Ba2Zn2AsSbF2 [P4mm] (-1% uniaxial strain along [100]) was studied in PET-MAD-S 1.6 (machine-learned potential) (remark: without LO-TO splitting), where its maximum zone-center phonon frequency (no LO-TO splitting) equals 258 cm⁻¹.
Within DFT (r2SCAN), TaIr [Cmcm] is found to have an intrinsic resistivity at 300 K of 33 μΩ-cm.
Within DFT (r2SCAN), La3RhAl3Sn2 [P-62m] is found to have a heat of formation of -0.8 eV/atom.
Pb7Ge9 [P3m1] was studied in PET-OMAD-S (machine-learned potential), where its heat of formation equals 0.3 eV/atom.
Ru2PdPtO8 [Immm] was studied in hybrid DFT (HSE06), where its mean atomic volume equals 10 Å³ per atom.
Within DFT-LDA, gallium germanium telluride [C2/m] is found to have a mean atomic volume of 26 Å³ per atom.
Within DSH, BaPbO3 [C2/m] is found to have a calculated band gap of 3.1 eV.
Te4AsP3I4 [P3m1] was studied in r2SCAN+D3(BJ), where its calculated density equals 5.418 g/cm^3, its average nearest-neighbour interatomic distance equals 2.773 angstrom, its cell length a equals 7.921 angstrom, its lattice constant c equals 6.689 angstrom, its average distance from As to its 6 nearest neighbors equals 2.889 angstrom and its average distance from P to its 6 nearest neighbors equals 2.844 angstrom.
Within hybrid DFT (HSE06), K2LiIrCl6 [I4/m] is found to have a calculated band gap of 3.2 eV.
Al2CS [P-4m2] (+6.75% shear strain between [001] and [110]) was studied in DFT (r2SCAN), where its total energy per atom referenced to zero strain equals 19.96 meV atom⁻¹ and its σ_shear equals 6.252 GPa.
Within DFT (PBEsol), Hg3S2Se [C2/c] is found to have a CBM effective mass of 0.27 m_e.
Within hybrid DFT (HSE06), MgHgSn2P4 [I-4] (+1.6% uniaxial strain along [001], other dimensions held) is found to have a calculated min. direct gap of 1.234 eV, a total energy per atom referenced to zero strain of 1.820 meV atom⁻¹ and an applied uniaxial stress (σ > 0 for tension) of 1.444 GPa.
Within DFT (PBEsol), GeNb2SiSb2 [P-4m2] is found to have a bulk modulus K of 142 GPa.
HfMoZn4 [F-43m] was studied in revTPSS, where its N(E) within ~0.2 eV of EF equals 0.449 states/eV per atom.
RhAlI6 [C2] was studied in r2SCAN+D3(BJ), where its directional harmonic mean hole mass ⟨1/mh*⟩⁻¹ equals 1.423 m_e.
Within SOGGA, TiCu [Cmmm] is found to have a heat of formation of -0.1 eV/atom. Experiment gives TiCu (P4/nmm) a formation enthalpy of -19.2 kJ/mol (powder, high-temperature calorimetry).